## scandium orthoniobate (space group Cmmm, no. 65), (010) plane strained biaxially by -1.2%
DFT-PBE results
volume per atom: 11.8 A^3/atom

## ordered Cd0.5Zn0.5S (space group R3m, no. 160), (0001) plane strained biaxially by -1%
optB88-vdW results
volume per atom: 22.9 A^3/atom

## WMoS4 (space group Pmma), at 3 GPa
GFN1-xTB (tight binding) results
volume per atom: 16.5 A^3/atom

## In3GaAs4 (space group Amm2), at 6 GPa
MACE-MPA-0 (machine-learned potential) results
volume per atom: 25.8 A^3/atom

## MgO7Si2Sn (space group C2, no. 5)
DFT-PBE results
volume per atom: 11.6 A^3/atom

## nickel palladium silicide NiPdSi2 (space group P21, no. 4), external pressure of 8 GPa
DFT-PBEsol results
volume per atom: 12.1 A^3/atom

## Ca2ZrTiO6 (space group P4/mmm)
DFT-PBEsol results
volume per atom: 12.5 A^3/atom

## zinc blende gallium mononitride (space group F-43m, no. 216)
r2SCAN+D4 results
volume per atom: 11.3 A^3/atom
lab value: GaN (P63mc): volume = 11.52 Å³/atom (diffraction)

## Ni3Si (space group Pm-3m)
DFT-PBEsol results
volume per atom: 10.4 A^3/atom

## ordered Si0.5Ge0.5 (space group P-3m1, no. 164)
DFT-PBE results
volume per atom: 21.9 A^3/atom

## potassium lithium tantalum oxide KLiTa2O6 (space group R3, no. 146), +1% strain applied along the [0001] axis
DFT-PBEsol results
volume per atom: 12.4 A^3/atom

## WMo6C7 (space group P-6m2), -1.6% biaxial strain in the (11-20) plane
DFT-r2SCAN results
volume per atom: 10.2 A^3/atom